First-principles data

Formula, Symmetry, System, Method, Atomic volume [Å3/atom], lab value
MgZnCd2Te4, Cm, -, PET-MAD-S 1.6+D3(BJ) (machine-learned potential), 32.4, -
GaSb (gallium(III) antimonide), -, -, PBE0, 28.8, -
Sr₃OS₂, "P-3m1, no. 164", -, mBEEF, 24.3, -
YOF (yttrium oxide fluoride), "P2₁/c, no. 14", -, r2SCAN+SOC, 14.2, YOF (R-3m): volume = 13.10 Å³/atom (diffraction)
Rb4SSe, P4/mmm, +0.5% biaxial strain in the (001) plane, vdW-DF-cx, 40.4, -
LaCuZnAl₂, "I-4m2, no. 119", -, DFT (r2SCAN), 19.5, -
Y₄RuCo, "I422, no. 97", -, DFT (LDA), 22.1, -
ordered Hf₀.₅Zr₀.₅O₂, "Pc, no. 7", "(001) biaxial strain, ε = -0.5%", DFT (PBEsol), 11.0, -
MoPd4, R-3m, -, hybrid DFT (HSE06), 14.9, -
InGaBP₃, "P3m1, no. 156", "(0001) biaxial strain, ε = +1%", DFT (r2SCAN), 19.4, -
Sr₂PtZnN, "P4/mmm, no. 123", -, DFT (r2SCAN), 22.6, -
MoPd₃, "R-3m, no. 166", -, EAM (force field), 15.4, -
NiAs-type magnesium selenide, -, -, DFT (LDA), 19.7, -
ordered LaSb₀.₇₅As₀.₂₅, "Pm-3m, no. 221", -, PET-OMAD-S (machine-learned potential), 33.0, -
HfRuIr6, P4/mmm, -, OFR2, 14.6, -
Sr2CuO3, Immm, -2% uniaxial strain along [001], DFT (r2SCAN), 14.4, unstrained Sr2CuO3 (Immm): volume = 14.54 Å³/atom (diffraction)